Calculations on CdHg2Zn2Te5 in R3m with PBEsol yield a V/N of 31.7 Å3/atom.

With r2SCAN, we obtain for N5 V3 in Cmcm, orthorhombic a V/N of 10.5 Å3/atom.

Calculations on Cd1 Ge1 Se4 Tl2 in I-42m, tetragonal with LDA yield a V/N of 25.0 Å3/atom.

With r2SCAN, we obtain for Ag3 Au1 La4 in Pm, monoclinic a V/N of 28.3 Å3/atom.

Calculations on Al2 Cu1 Li1 Se4 in I-42m, tetragonal with PET-MAD-S 1.6 (machine-learned potential) yield a V/N of 22.2 Å3/atom.

With r2SCAN, we obtain for Cu3 Ni6 Sb1 Sn2 in P-3m1, trigonal a V/N of 13.0 Å3/atom.

Calculations on ordered AlTe0.5S0.5 in P4/mmm, tetragonal with PET-OMat-S (machine-learned potential) yield a V/N of 21.8 Å3/atom.

Calculations on Y5Ir4Ni in P4/mmm with PBEsol yield a V/N of 19.2 Å3/atom.

With r2SCAN, we obtain for Ge4 Ni2 Pd1 Pt1 in Pm, monoclinic a V/N of 14.8 Å3/atom.

With PBEsol, we obtain for Ag1 Pb1 Sm1 in P63mc, hexagonal a V/N of 25.5 Å3/atom.

Calculations on ordered Mo0.5W0.5Te2 in Pmn21, orthorhombic with HSE06+D3(BJ) (remark: doubtful: the cell's symmetry or starting geometry may have kept it from a lower structure) yield a V/N of 23.5 Å3/atom.

Calculations on Mg6ZnHg3S2Te8 in Cm with PET-MAD-S 1.6+D3(BJ) (machine-learned potential) yield a V/N of 31.1 Å3/atom.

With r2SCAN, we obtain for Ir2CuAl4 in R-3m a V/N of 14.6 Å3/atom.

Calculations on Br2 Cd1 O2 Pb2 in C2/m, monoclinic with rVV10 yield a V/N of 23.7 Å3/atom.

With MACE-MPA-0 (machine-learned potential), we obtain for PdPtNi3 in Pm a V/N of 12.9 Å3/atom.

With r2SCAN, we obtain for Ag2 Pt1 Y3 in P4/mmm, tetragonal a V/N of 22.9 Å3/atom.

Calculations on Nb2 S10 Sn3 in C2/m, monoclinic with rev-vdW-DF2 yield a V/N of 22.6 Å3/atom.

With PET-OMAD-S+D3(BJ) (machine-learned potential), we obtain for Ag1 Au1 In2 Te4 in Fmm2, orthorhombic a V/N of 31.8 Å3/atom.

With PBEsol, we obtain for As2 Sr1 Zn2 in I4/mmm, tetragonal a V/N of 21.0 Å3/atom.

Calculations on MgCd2ZnTe4 in Cm with PBEsol yield a V/N of 32.4 Å3/atom.

Calculations on O5 Ti1 W1 in Cm, monoclinic with HSE06 yield a V/N of 13.1 Å3/atom.

Calculations on Co1 Fe3 Ni6 in P21/m, monoclinic with r2SCAN yield a V/N of 10.9 Å3/atom.

Calculations on Ru1 Zn4 in I4/m, tetragonal with r2SCAN yield a V/N of 13.6 Å3/atom.

With r2SCAN+rVV10, we obtain for wolframite-type magnesium molybdate in P2/c, monoclinic a V/N of 10.8 Å3/atom. As measured, MgMoO4 (C2/m) has a volume of 13.23 Å³/atom (293 K, diffraction).

With HISS, we obtain for ordered Au2Sn0.5Ge0.5Sb in Imma, orthorhombic a V/N of 22.0 Å3/atom.

With PBEsol+D3(BJ), we obtain for ZnP2 (zinc diphosphide) in Pna21, orthorhombic a V/N of 18.7 Å3/atom. Experiment gives ZnP2 (P43212) a volume of 19.82 Å³/atom (diffraction).

Calculations on ordered Nb3Al0.5Ga0.5C in Amm2, orthorhombic with PET-OMat-S (machine-learned potential) yield a V/N of 15.2 Å3/atom.

Calculations on C6 N6 Na1 Pt1 Rb1 in P312, trigonal with r2SCAN yield a V/N of 19.7 Å3/atom.

Calculations on Y5PdAl4 in P4/mmm with PBEsol yield a V/N of 22.3 Å3/atom.

Calculations on Cd1 Hg2 S3 in Cmc21, orthorhombic with PBEsol yield a V/N of 25.1 Å3/atom.

With r2SCAN, we obtain for RbKCa2Sb2 in P4mm a V/N of 40.3 Å3/atom.

With MACE-MPA-0 (machine-learned potential), we obtain for Cr2 V1 in Fd-3m, cubic a V/N of 12.6 Å3/atom.